| crystal | space group | case | functional | result | measured |
|---|---|---|---|---|---|
| yttrium sesquitelluride | C2/m | - | HSE06 hybrid DFT | calculated lowest direct bandgap 0.26 eV | - |
| MoNbSr2O6 | P21/c | - | HSE06 hybrid DFT | calculated band gap Eg 0.0 eV | - |
| Pb2OI2 | P21/m | - | r2SCAN+rVV10 | ρ_calc 6.73 g cm⁻³; formation energy with respect to competing phases 76 meV atom⁻¹; E_coh per atom 3.31 eV/atom | - |
| AgBI4 | Aea2 | - | r2SCAN+rVV10 | net spin moment 0.0 μ_B/atom | - |
| In2AlP3 | I-4m2 | - | HSE06 hybrid DFT | net spin moment 0.0 μ_B/atom | - |
| CrCsF4 | P-1 | - | r2SCAN+U | maximum magnetic moment on an individual atom 2.34 μ_B; magnetization 0.33 T; min(E_non-FM) − EFM 0.0 meV per magnetic atom | - |
| indium(I) iodide | P4/nmm | - | r2SCAN+rVV10 | cell volume per atom 36 Å^3/atom | InI (Cmcm): volume = 37.20 Å³/atom (diffraction) |
| RbCuF4 | I4/mcm | double counting: following, kelvin: 600 | PBEsol+DMFT at 600 K with no U on the anions | spectral weight on magnetic ions normalised to the total at the poorer edge of the DMFT energy gap, assigned 0 if there is no gap or a broad band sets it 0.0 % | - |
| Gd2PtAs2 | P63/mmc | - | r2SCAN meta-GGA | ρ_calc 9.64 g cm⁻³; formation energy with respect to competing phases 8 meV atom⁻¹; E_coh per atom 5.40 eV/atom; density of states at the Fermi level 0.24 per eV per atom | - |
| CoRbO2 | I-42d | - | r2SCAN meta-GGA | ρ_calc 4.61 g cm⁻³; formation energy with respect to competing phases 8 meV atom⁻¹; E_coh per atom 4.22 eV/atom | CoRbO2 (orthorhombic, Pbca): density = 4.46 g/cm³ (powder, directly measured, not X-ray density) |
| CuSrBa3O5 | Imm2 | - | r2SCAN meta-GGA | cell volume per atom 18 Å^3/atom | - |
| TlGeCl3 | P63 | - | HSE06 hybrid DFT | calculated lowest direct bandgap 4.08 eV | - |